Calculated properties

## Sn₄SSe₃ (Imma)
DFT (PBEsol) results
formation energy from the elements: -0.49 eV per atom

## BaSrTi2O6 (P4/mmm), at 6 GPa
rev-vdW-DF2 results
remark: doubtful
reciprocal of the direction-averaged inverse hole effective mass: 1.135 m0

## TiSi₃O₈ (P3m1)
DFT (PBE) results
remark: doubtful: it includes the strain energy of another functional's geometry
formation energy from the elements: -2.83 eV per atom

## GeBi4Te7 (P-3m1)
MACE-MPA-0 (machine-learned potential) results
remark: doubtful: it includes the strain energy of another functional's geometry
formation energy from the elements: -0.25 eV per atom
expt.: formation enthalpy = -191 kJ/mol (quantitative DTA)

## WCu (P4/mmm)
DFT (PBEsol) results
remark: without LO-TO splitting
ω_max(Γ): 246 cm-1

## Ga2SeS (P3m1), +2% uniaxial strain along [11-20]
HSE06@PBE results
calculated min. direct gap: 1.548 eV

## GeSi3O8 (Immm), +1.5% biaxial strain in the (001) plane
DFT (PBE) results
E_strained − E_unstrained: 8.538 meV per atom
average in-plane normal stress (+ tensile, − compressive): 10.37 GPa

## CSi₃O₈ (C2)
hybrid DFT (HSE06) results
calculated VBM–CBM gap: 7.86 eV